First-principles data

According to LAK, ordered Si₀.₅Sn₀.₅ (P6₃mc) has a theoretical band gap of 0.78 eV.
At the r²SCAN level, Ag₂AuSn (P3m1) (P = 8 GPa) shows a theoretical band gap of 0.00 eV.
According to HSE, CrO₃ (Ama2) (+0.75% uniaxial deformation along [001]) (remark: doubtful: the step to a band edge, which was taken from another method's bands, may not hold here) has a theoretical band gap of 3.24 eV. As measured, unstrained CrO3 (Ama2) has an optical gap of 2.0 eV (crystalline).
At the HSE06@PBE level, In₆P₅As (C222) (biaxial ε∥ = -2.4%, (001) plane) shows a theoretical band gap of 1.08 eV.
According to LDA, ordered NiGe₀.₂₅Si₀.₇₅ (R3) (biaxial ε∥ = +3%, (101̄0) plane) has a theoretical band gap of 0.00 eV.
At the GGA-PBE level, CoB (Pnma) (+2.4% uniaxial deformation along [010]) shows a theoretical band gap of 0.00 eV. Experimentally, unstrained CoB (Pnma) has a band gap of 0 eV (a metal, no gap).
According to HSE06@PBE, SnGe₂Si₃N₈ (Pm) (P = 5 GPa) has a theoretical band gap of 4.17 eV.
At the PBE+D3(BJ) level, AgAuBr2 (P3m1) (at 2 GPa) shows a theoretical band gap of 0.00 eV.
According to GGA-PBE, AlLuO₃ (P3̄m1) has a theoretical band gap of 3.18 eV.
According to LDA, Zr3Si3N8 (R3) (+2.4% biaxial strain in the (0001) plane) has a theoretical band gap of 2.34 eV.
At the PBE0 level, Cs₂CuAlCl₆ (P3̄m1) shows a theoretical band gap of 4.87 eV.
At the GLLB-SC level, orthorhombic PbF₂ shows a theoretical band gap of 6.98 eV. Experimentally, PbF2 (phase not stated) has a band gap of 5.8 eV (300 K).
At the HSE06@PBE level, ordered GaAs₀.₂₅P₀.₇₅ (P4̄3m) (+2.4% uniaxial deformation along [110]) shows a theoretical band gap of 1.74 eV. In the lab, GaAs0.25P0.75 (alloy, F-43m) shows a band gap of 2.12 eV (300 K, indirect, single-crystal epitaxial film, optical measurement).
At the HSE level, Cu₂GaAlO₄ (P3̄m1) shows a theoretical band gap of 2.67 eV. As measured, CuAl0.5Ga0.5O2 (alloy, R-3m) has a band gap of 2.84 eV (optical absorption).
At the GGA-PBE level, Al₃P₂As (Cc) shows a theoretical band gap of 1.55 eV.
According to AM05, Sc2GaN3 (P4/mmm) (remark: doubtful: the gap is so narrow that the bands may be crossed or inverted) has a theoretical band gap of 0.12 eV.
According to WC+SOC, a sheet of TaS2 (+2.4% biaxial strain in its plane) has a theoretical band gap of 0.00 eV.
At the GGA-PBE level, ZnSiO₃ (C2/m) (+3% uniaxial deformation along [010]) shows a theoretical band gap of 2.62 eV.
At the LDA level, In₃GaSe₂S₂ (P3m1) (biaxial ε∥ = +1.5%, (0001) plane) (remark: doubtful: the gap is so narrow that the bands may be crossed or inverted) shows a theoretical band gap of 0.09 eV.
According to HSEsol, CuC₅As₃H₄S (P2₁) (P = 4 GPa) has a theoretical band gap of 0.00 eV.
According to GLLB-SC, a sheet of ordered Hf₀.₅Zr₀.₅O₂ (uniaxially strained in-plane by +1%, normal to a shortest lattice vector) has a theoretical band gap of 7.66 eV.
According to PBEsol0, 2H-WSe2 (P63/mmc) (at 1 GPa) has a theoretical band gap of 1.89 eV. When WSe2 (P63/mmc) at ambient pressure is measured, the band gap is 1.2 eV (indirect).
At the r2SCAN+rVV10 level, Sc₂GeSiO₇ (Cm) (biaxial ε∥ = +2.4%, (010) plane) shows a theoretical band gap of 4.77 eV.
According to optB88-vdW, KCo₂Al₉ (P6/mmm) has a theoretical band gap of 0.00 eV.
According to GGA-PBE, YLuSe₂F₂ (R3̄m) (biaxial ε∥ = -1.6%, (0001) plane) has a theoretical band gap of 1.62 eV.
According to GGA-PBEsol, a sheet of YOBr (keeping the SbOBr lattice) has a theoretical band gap of 4.68 eV.
According to LDA, VWSe₄ (Cmmm) (keeping the NbWSe₄ lattice) has a theoretical band gap of 0.00 eV.
At the LDA level, GaB₅N₄P₂ (Amm2) shows a theoretical band gap of 0.28 eV.
According to HSE03, orthorhombic MgSiN₂ (Pna2₁) (+2.4% uniaxial deformation along [010]) has a theoretical band gap of 5.17 eV. Experimentally, unstrained MgSiN2 (wurtzite-type superstructure, orthorhombic, Pna21) has a band gap of 5.6 eV (powder, X-ray absorption and emission spectroscopy).
At the PBEsol+D3(BJ) level, Ga4PAs3 (R3m) shows a theoretical band gap of 0.35 eV. Experiment gives Ga4PAs3 (alloy, F-43m) a band gap of 1.72 eV (film, photoluminescence).
At the GGA-PBEsol level, Si₂CGe (R3m) ((0001) in-plane biaxial strain of +4.5%, no out-of-plane cell relaxation) shows a theoretical band gap of 0.00 eV.
According to optB88-vdW, TiSiO₄ (I4̄) (remark: doubtful: it relaxed to a cell whose proportions differ from the given one's by over 8%) has a theoretical band gap of 4.17 eV.